First-principles data

| Compound | Symmetry | Case | Theory | Result | measured |
|---|---|---|---|---|---|
| (1 1 0) Nb<sub>2</sub>W<sub>3</sub>Mo<sub>6</sub> surface | C2/m | 8.8 Å slab | DFT (LDA) | WF 4.2 eV | - |
| (11-20) Mo<sub>2</sub>Ru<sub>4</sub>CuAl surface | R-3m | 10.6 Å slab | SevenNet-l3i5 (machine-learned potential) | surface energy 2.1 J/m² | - |
| ordered Sr<sub>0.25</sub>Ca<sub>0.75</sub>Cu | P3m1 | point defect Sc<sub>Ca</sub> (site 3 of 3), 1 in every 12 substituted | SevenNet-l3i5 (machine-learned potential) | substitution energy 0.6 eV | - |
| BaIn<sub>2</sub>O<sub>4</sub> | I4<sub>1</sub>/amd | - | DFT-HSE06 | calculated largest E<sub>g</sub> near the Fermi energy 3.067 eV; calculated energy separation between the highest filled and lowest empty states 3.067 eV | BaIn2O4 (monoclinic, P21/c): band gap = 2.8 eV (powder, diffuse reflectance) |